Simulation summary

- O8 S2 Sn1 (C2/m, monoclinic), P = 3 GPa: DFT-HSE06 electron effective mass m* 0.67 m0
- Al4 In1 N7 Sc2 (R3m, rhombohedral), (0001)-plane biaxial strain: -2%: evGW0@r²SCAN calculated min. direct gap 2.699 eV
- Cu1 Mn2 Ni1 Se4 (P-42m, tetragonal): LDA+SOC density of states within about 0.2 eV of the Fermi energy 0.616 states/eV per atom, highest spin magnetic moment among all atomic sites 3.316 μ_B, maximum absolute site-resolved orbital moment m_orb 0.023 μ_B
- Al3 Au4 La1 (P4/mmm, tetragonal): DFT-PBEsol average volume per atom 19.6 Å³ per atom
- O3 V1 Zn1 (C2/c, monoclinic), ferromagnetic: DFT-PBEsol enthalpy of formation -2.04 eV atom⁻¹
- Mn3CoNi4 (P4/mmm), +1.5% biaxial strain in the (001) plane: PBEsol+DMFT largest long-lived d-shell local moment in the paramagnetic state 2.649 μ_B, maximum short-time (τ = 0) d-shell moment 3.076 μ_B
- Kr (krypton) (Fm-3m, cubic), P = 4 GPa: GLLB-SC electron effective mass m* 0.40 m0; vs experimental value: Kr (solid, Fm-3m) at ambient pressure: electron mass 0.5 m_e (from Wannier series of methyl iodide impurity, impurity absorption spectra)
- HfTiSi2O8 (P3): DFT-r2SCAN average volume per atom 21.2 Å³ per atom
- Cd1 Ga7 (Fm-3m, cubic): DFT-HSE06 density of states within about 0.2 eV of the Fermi energy 0.375 states/eV per atom
- Au1 Li2 (Pnma, orthorhombic): SCAN density of states within about 0.4 eV of the Fermi energy 0.296 states/eV per atom
- Al1 Co3 (Pm-3m, cubic), (001)-plane biaxial strain: +3%: PBEsol+SOC density of states within about 0.2 eV of the Fermi energy 1.549 states/eV per atom, highest spin magnetic moment among all atomic sites 1.472 μ_B, maximum absolute site-resolved orbital moment m_orb 0.113 μ_B
- Cr1 Nb1 Ta1 Ti1 W4 (R-3m, rhombohedral), R-3m configuration, 100% heteroatomic pairs: OFR2 density of states within about 0.4 eV of the Fermi energy 0.880 states/eV per atom
- PtS (platinum(II) sulfide) (P42/m, tetragonal), (100)-plane biaxial strain: -1%: DFT-r2SCAN average volume per atom 17.1 Å³ per atom; vs experimental value: unstrained PtS (P42/mmc): volume 18.36 Å³/atom (diffraction)
- delafossite ScCuO2 (R-3m), +4.5% biaxial strain in the (0001) plane: TPSS (remark: doubtful) hole effective mass (harmonic mean over directions) 1.041 m0
- Hf4 Se8 Ta1 Te2 (P3m1, trigonal): DFT (LDA) (remark: doubtful: it includes the strain energy of another functional's geometry) enthalpy of formation -1.08 eV atom⁻¹
- O7 Sr1 Ti3 (P21/m, monoclinic), [100] axis strained uniaxially by +2%: GW (G0W0 from HSE06) calculated min. direct gap 5.077 eV
- K4Mg2SnSi (Amm2): DFT-PBEsol min. optical phonon freq. at Γ (imag. as negative) 61.60 cm⁻¹
- Ga1 Li3 Te4 (I-42m, tetragonal): DFT-r2SCAN (remark: doubtful: the cell is unstable against strain in DFT) C11 26.02 GPa, C12 19.59 GPa, C13 18.24 GPa, C33 49.78 GPa, C44 6.56 GPa
- Cr5Ge3 (I4/mcm): DFT-PBEsol average volume per atom 12.3 Å³ per atom
- Ge (P6/mmm): GFN1-xTB (tight binding) average volume per atom 19.0 Å³ per atom; vs experimental value: Ge (Fd-3m): volume 22.64 Å³/atom (298 K, diffraction)
- La2PbI2 (R-3m): rev-vdW-DF2 enthalpy of formation -1.35 eV atom⁻¹
- TaNb2Mo8 (C2/m): DFT-PBEsol min. optical phonon freq. at Γ (imag. as negative) 145.2 cm⁻¹
- B2 TiRu: rSCAN density of states within about 0.2 eV of the Fermi energy 0.231 states/eV per atom, Fermi-surface average of vF 7.418 10⁵ m/s
- Cs1 Sn1 Te2 (I4/mcm, tetragonal): DFT-PBEsol density of states within about 0.2 eV of the Fermi energy 0.361 states/eV per atom